Simulation summary

Task: estimate the GGA-PBEsol result for In2GaP2Sb (space group P3m1) (remark: without LO-TO splitting).
Answer: highest-frequency Γ mode without LO–TO splitting 342 cm-1

Q: What does rSCAN give for PbSn$_{4}$Te$_{5}$ (space group I4/mmm) (under uniaxial strain of +3% in the [100] direction)?
A: The strain energy per atom is 5.072 meV atom⁻¹ and the uniaxial normal stress (compression negative) is 1.634 GPa.

Q: What does SevenNet-0+D3(BJ) (machine-learned potential) give for KLiTaNbS6 (space group R3)?
A: The min. optical phonon freq. at Γ (imag. as negative) is 32.92 cm-1.

Q: What does HSE06@PBE give for HfO$_{8}$Zr$_{3}$ (space group P$\bar{4}$m2) (under biaxial strain of -1% in the (001) plane)?
A: The calculated energy band gap is 6.2 eV.

Q: What does SevenNet-0 (machine-learned potential) give for CdCrSSe (space group R3m) (remark: doubtful: it relaxed to a cell whose proportions differ from the given one's by over 8%)?
A: The ΔE$_{f}$ is -0.4 eV atom⁻¹.

Q: What does GGA-PBEsol give for Cd$_{3}$HgTe$_{4}$ (space group Cm) (under biaxial strain of +2% in the (100) plane)?
A: The strain energy per atom is 5.658 meV atom⁻¹ and the direction-averaged in-plane stress σ$_{ip}$ (positive for tension) is 1.372 GPa.

Q: What does GGA-PBE give for Cs$_{2}$LuO$_{8}$Ta$_{2}$ (space group P4/mmm) (remark: doubtful)?
A: The density of electronic states g(E) within roughly 0.4 eV on either side of the Fermi level is 0.383 states/eV per atom.

Q: What does PET-OMat-S (machine-learned potential) give for indium fluoride (space group R$\bar{3}$c)?
A: The mean atomic volume is 16 Å³ per atom.
Measurements on it find a volume of 15.19 Å³/atom (diffraction).

Q: What does PBE+D3(BJ) give for AsScSeTe$_{2}$ (space group R3m)?
A: The stiffness matrix element C33 is 82.90 GPa, the stiffness matrix element C44 is 46.73 GPa and the Poisson's ratio from the Hill-averaged bulk and shear moduli is 0.228.

Q: What does r2SCAN meta-GGA give for Al$_{2}$Co (space group Cmmm) (at 15 GPa)?
A: The density of electronic states g(E) within roughly 0.2 eV on either side of the Fermi level is 0.348 states/eV per atom.

Q: What does r2SCAN meta-GGA give for CGeSn$_{2}$ (space group R3m)?
A: The density of electronic states g(E) within roughly 0.2 eV on either side of the Fermi level is 0.163 states/eV per atom and the mean Fermi speed is 4.483 10⁵ m/s.

Q: What does MACE-MPA-0 (machine-learned potential) give for AlCu (space group P4/mmm) (under biaxial strain of +2.25% in the (001) plane)?
A: The min. optical phonon freq. at Γ (imag. as negative) is 199.0 cm-1.